Simulation summary

RS-DDH run on Mg3Zn4O7 in Imm2, neutral Zn vacancy (site 1 of 2), 28 atoms per supercell (remark: doubtful: the k-mesh, or the interpolation on it, may be too coarse) finished: calculated gap between filled and empty levels = 1.029 eV
HISS run on Ba2CuP2O8, (001)-oriented slab, thickness ~13 Å, Se replacing the outermost O atoms finished: magnetic moment = 0.08 μB/atom
r²SCAN+D4 run on RbLiTeCl6 in P312, neutral Li interstitial, 27-atom cell, from the pure elements finished: formation energy = -1.39 eV
rVV10 run on Ta2W2MoS10 in Cm, 2D form, 2-layer finished: work function = 5.78 eV
MACE-MPA-0 (machine-learned potential) run on W in Pm-3n finished: volume = 16.2 Å³/atom [experiment: volume = 16.42 Å³/atom (diffraction)]
DFT (LDA) run on Ru2IrSi3 in P4/mmm (remark: doubtful: it includes the strain energy of another functional's geometry) finished: formation energy = -0.57 eV/atom
r²SCAN-L run on rhombohedral perovskite LaCuO3 finished: density of states within about 0.4 eV of the Fermi level = 0.259 states/eV per atom
DFT (r2SCAN) run on Fr2CrSe2 in Ibam, Fe dopant on a Cr site, 1 of 6 replaced finished: density of states within about 0.4 eV of the Fermi level = 0.356 states/eV per atom, spin polarisation near the Fermi level = 82.34 %, net spin moment of the cell = 24 μB, largest spin moment on one atom = 3.669 μB
DFT-PBEsol run on Ir6CoNi in C2/m, neutral Ir vacancy (next to 1 Co, 8 Ir and 3 Ni), 32-atom cell finished: density of states within about 0.4 eV of the Fermi level = 1.196 states/eV per atom, spin polarisation near the Fermi level = -1.00 %, net spin moment of the cell = 4.497 μB, largest spin moment on one atom = 0.965 μB
SCAN+rVV10 run on TiRhSi in Pnma (remark: doubtful: it includes the strain energy of another functional's geometry) finished: formation energy = -1.10 eV/atom
HSE06+D3(BJ) run on skippenite (Bi2Se2Te), P dopant on a Te site, 1 of 7 replaced (remark: doubtful: the k-mesh, or the interpolation on it, may be too coarse) finished: calculated widest gap near the Fermi level = 0.975 eV [experiment: undoped Bi2Se2Te (alloy, R-3m): band gap = 0.25 eV (ARPES at 10-80 K)]
r²SCAN+D3(BJ)-ATM run on KInGe2O6 in C2/c, (001) surface, 5.4 Å film finished: surface energy = 1.17 J/m2